tetragonal Cr4PaC4 in I4/m, No. 87 by r2SCAN -> volume 11.0 A^3/atom
cubic Al6ZnAs4Se4 in F-43m, No. 216 by r²SCAN+rVV10 -> total magnetic moment per atom 0.00 μB/atom
triclinic LiTeOF5 (lithium pentafluorooxotellurate(VI)) in P-1, No. 2 by r2SCAN -> volume 14.3 A^3/atom
monoclinic CdAg2SiS4 in P21/c, No. 14 by r2SCAN -> bulk modulus 40 GPa
monazite-type bismuth orthophosphate in P21/c, No. 14, F replacing O (F_{O}) by the study of a defect in HSE06 (on r²SCAN's structures) -> HSE06 donor transition level of the dopant below the conduction-band minimum 0.98 eV, HSE06 acceptor ionisation energy of the defect, measured from the top of the valence band 4.34 eV, HSE06 depth of the defect's deepest level from the nearer band edge 0.98 eV
trigonal Pd2NiBiTe3 in P3m1, No. 156 by PBEsol -> shear modulus μ 26 GPa, Young's modulus (Y) 70 GPa
Ca6RhCu3Zn2As6 in P-62m, (30-34) surface by r2SCAN -> surface energy γ 0.90 J/m^2
PrPtSi in I41md by r2SCAN -> volume 21.7 A^3/atom
tetragonal MoZr4Ge3(211) in I4/mcm, No. 140 by r2SCAN -> workfunction 3.26 eV
orthorhombic Cu2GeS3 (copper germanium sulphide) in Cmc21, No. 36 by HSE06 -> E_f -0.41 eV atom⁻¹; vs experiment: Cu2GeS3 (Cc): formation enthalpy -214 kJ/mol, or -0.369 eV per atom (by electromotive force measurements)
orthorhombic PbNi2Ho2 in Cmmm, No. 65 by r2SCAN -> E_f -0.56 eV atom⁻¹
rhombohedral RuHfBi12Y2O24 in R-3, No. 148 by HSE06 -> computed band gap in the presence of spin-orbit coupling 1.91 eV
tetragonal V4CaO9 in P4/n, No. 85 by HSE06 -> computed minimum direct energy gap 4.03 eV, volumetric mass density 3.65 g/cm³, E_compound − E_competing phases 3 meV atom⁻¹
orthorhombic In4Mg3(171) in Cmmm, No. 65 by r²SCAN+rVV10 -> workfunction 3.87 eV
Sn7H in P-3m1 by r²SCAN+rVV10 -> shear modulus μ 23 GPa, Young's modulus (Y) 56 GPa
monoclinic GdLa17O24Cl6 in P2/m, No. 10 by HSE06, on the structure from r²SCAN -> ε_inf 3.73